Computed values

[HSE] Te3MoO12 (space group P4mm), fixed W3MoO12 cell: calculated smallest direct gap = 0.742 eV
[LDA] magnesium monoxide, under uniaxial strain of -2.4% in the [111] direction, other dimensions fixed: static permittivity = 8.8; vs expt.: unstrained MgO (Fm-3m): static permittivity 9.8 (at 10 GHz)
[MACE-MPA-0 (machine-learned potential)] Ba2SnTiO6 (space group Fm-3m): volume = 13.8 Å³/atom
[GGA-PBEsol] InGa2Sb3 (space group Imm2), (001) in-plane biaxial strain of +2%: lattice constant a = 4.505 Å, lattice constant b = 13.52 Å, lattice constant c = 6.124 Å, density = 5.518 g/cm³, mean distance to the nearest neighbour = 2.690 Å, shortest distance from Sb to its first shell of neighbours = 2.666 Å
[GGA-PBE] Zr3Al (space group Pm-3m): Drude plasma energy (mean over directions) = 3.655 eV, resistivity times mean free path, ρλ (mean over directions) = 14.90 10⁻¹⁶ Ω m², Poisson's ratio (Hill average) = 0.265, longitudinal speed of sound in a polycrystal = 5.417 km/s, transverse speed of sound in a polycrystal = 3.065 km/s, elastic Debye temperature = 367.7 K
[PBE+D3(BJ)] ordered LiCl0.5I0.5 (space group P4mm): volume = 22.3 Å³/atom
[r²SCAN] Al2Cu (space group P-3m1), +1% biaxial strain in the (0001) plane: density of states within about 0.2 eV of the Fermi level = 0.218 states/eV per atom, mean Fermi velocity = 10.67 10⁵ m/s, mean in-plane stress, positive in tension = 2.053 GPa
[GGA-PBEsol] NbZrGe2O8 (space group I-4m2): energy of formation = -2.33 eV/atom
[GGA-PBE] zirconium(IV) silicate (space group R-3m), P = 4 GPa: volume = 22.0 Å³/atom; vs expt.: ZrSiO4 (I41/amd) at ambient pressure: volume 10.86 Å³/atom (diffraction)
[r2SCAN+D4] InSb3Se6, sheet (remark: doubtful): electron affinity = 4.56 eV
[r²SCAN] Pb3Sn2Se5 (space group C2/m), fixed Pb3Sn2S5 cell: mean distance to the nearest neighbour = 2.922 Å, mean distance from the Se site to its 6 nearest neighbours = 2.957 Å
[LDA] HfC (space group P3m1): volume = 13.5 Å³/atom
[GGA-PBE] YCd4SbO4 (space group P4/mmm), at 2.5 GPa: lattice constant a = 4.706 Å, lattice constant c = 8.082 Å, density = 6.720 g/cm³, mean distance to the nearest neighbour = 2.326 Å, shortest distance from Sb to its first shell of neighbours = 2.941 Å, longest distance from Sb to its first shell of neighbours = 2.941 Å
[GGA-PBE] 4H-SiC (space group P63mc), -0.5% biaxial strain in the (10-10) plane: calculated band gap = 2.21 eV; vs expt.: unstrained SiC (4H, P63mc): band gap 3.3 eV (approximate)
[GGA-PBEsol] chalcopyrite CGSe (space group I-42d), +1.6% equibiaxial strain in (001), other strain components zero (remark: without LO-TO splitting): top optical phonon = 230 cm-1; vs expt.: unstrained CuGaSe2 (chalcopyrite, I-42d): highest zone-centre phonon 273 cm⁻¹ (single crystal, E mode, Raman)
[LDA] RbZn4As3 (space group P4/mmm), (001) in-plane biaxial strain of -0.75%: energy relative to the unstrained cell = 0.927 meV/atom, mean in-plane stress, positive in tension = -0.826 GPa
[rSCAN] rock-salt lanthanum monoarsenide (remark: doubtful: so small a gap may close between the k-points): calculated band gap = 0.04 eV
[rSCAN] α-Sn (space group Fd-3m): Poisson's ratio (Hill average) = 0.255, Vickers hardness (empirical estimate) = 3.765 GPa, longitudinal speed of sound in a polycrystal = 3.693 km/s, transverse speed of sound in a polycrystal = 2.119 km/s, elastic Debye temperature = 213.2 K; vs expt.: Debye temperature 210 K (gray, calorimetric, low-temperature limit); Sn (I41/amd): Vickers hardness 5 kgf/mm², longitudinal speed of sound 3380 m/s (293 K), transverse speed of sound 1.67 km/s (293 K, isotropic solid); Sn (β (white), I41/amd): Poisson's ratio 0.332
[LDA] Nb8C3N5 (space group Amm2), +0.75% uniaxial strain parallel to [010]: density of states within about 0.4 eV of the Fermi level = 0.421 states/eV per atom
[r²SCAN] lithium hexafluoromanganate(IV) (space group P-31c) (remark: doubtful: it includes the strain energy of another functional's geometry): energy of formation = -2.94 eV/atom
[rigid-ion Morse (force field)] SnGe2SiO8 (space group C2/m), +0.5% uniaxial strain parallel to [001]: energy relative to the unstrained cell = 0.233 meV/atom, uniaxial stress, positive in tension = 1.513 GPa
[WC] Co2HfSi2 (space group I4/mmm), +2.4% uniaxial strain parallel to [001]: volume = 13.2 Å³/atom
[r²SCAN] ordered Mg0.5Cd0.5Te (space group P4/mmm), -1% uniaxial strain parallel to [001]: volume = 27.2 Å³/atom
[TPSS] scandium orthotantalate (space group Pc), P = 12 GPa: mean electron mass = 1.59 m_e